Calculated properties

DFT (PBEsol) run on La3ZnIn2 in P4/mmm finished: atomic volume = 28.0 Å³/atom
DFT (r2SCAN) run on Li2TiTeO6 in R3, rhombohedral finished: atomic volume = 10.7 Å³/atom
DFT (PBEsol) run on BaPdZn2 in R-3m finished: atomic volume = 23.3 Å³/atom
PET-MAD-S 1.6 (machine-learned potential) run on Ba2In in I4/mcm, tetragonal finished: atomic volume = 47.9 Å³/atom
PET-MAD-S 1.6 (machine-learned potential) run on AcSBr in P4/nmm, +1.2% uniaxial strain along [001] finished: atomic volume = 31.6 Å³/atom
SevenNet-l3i5 (machine-learned potential) run on Li3AgCl4 in R3m, rhombohedral, +1% biaxial strain in the (0001) plane finished: atomic volume = 23.0 Å³/atom
PET-MAD-S 1.6 (machine-learned potential) run on Cu2GeTe3 (copper germanium telluride) in Imm2, orthorhombic finished: atomic volume = 26.9 Å³/atom
DFT (PBEsol) run on SrAg5 in F-43m, cubic, at 1 GPa finished: atomic volume = 19.8 Å³/atom; vs experiment: SrAg5 (P6/mmm) at ambient pressure: volume 21.29 Å³/atom (diffraction)
MACE-MPA-0+D3(BJ) (machine-learned potential) run on AsF4 in P1, triclinic, at 3 GPa finished: atomic volume = 13.3 Å³/atom
PET-OMat-S (machine-learned potential) run on SrHfPtAs2 in I-4m2 finished: atomic volume = 23.1 Å³/atom
DFT (r2SCAN) run on Zr2TaMo3 in P2/m, monoclinic finished: atomic volume = 17.9 Å³/atom
DFT (r2SCAN) run on ordered Mg0.5Zn0.5S in Pmmn, orthorhombic finished: atomic volume = 16.9 Å³/atom
DFT (PBEsol) run on YAu2Ge2 in I4/mmm finished: atomic volume = 19.4 Å³/atom
DFT (PBEsol) run on AgPS in Pnma, orthorhombic, -2.4% biaxial strain in the (001) plane finished: atomic volume = 19.6 Å³/atom
vdW-DF3-opt2 run on delta-WN in P-6m2 finished: atomic volume = 10.2 Å³/atom; vs experiment: volume 10.23 Å³/atom (diffraction)
DFT (LDA) run on ScRhAu2 in P4/mmm, -1.5% uniaxial strain along [110] finished: atomic volume = 15.7 Å³/atom